Computed values

| compound | symmetry | system | functional | calculated energy gap [eV] | measured |
|---|---|---|---|---|---|
| In3GaAs2Sb2 | Fmm2 | +1.5% biaxial strain in the (001) plane | DFT-LDA | 0.00 | - |
| K2NaGeOF5 | I4mm | +1.5% biaxial strain in the (110) plane | hybrid DFT (HSE06) | 5.30 | - |
| SnSSe | Pbcm | - | HSE06+D3(BJ) | 2.66 | SnSSe (alloy, P-3m1): band gap = 1.59 eV (nanostructure, diffuse reflectance) |
| AgGaSe2 | Fdd2 | - | hybrid DFT (HSE06) | 1.42 | AgGaSe2 (chalcopyrite, I-42d): band gap = 1.8 eV (298 K) |
| CsScMnCl6 | P312 | - | MS1 | 3.26 | - |
| ordered Mg0.5Zn0.5S0.875Se0.125 | P3m1 | - | DFT (r2SCAN) | 2.62 | - |
| ordered CsLaTe0.5Se1.5 | P3m1 | +1% biaxial strain in the (11-20) plane | hybrid DFT (HSE06) | 2.33 | - |
| niobium digermanide | I4/mmm | +0.75% biaxial strain in the (001) plane | hybrid DFT (HSE06) | 0.00 | unstrained NbGe2 (CrSi2 type, P6222): band gap = 0 eV (metallic, no gap) |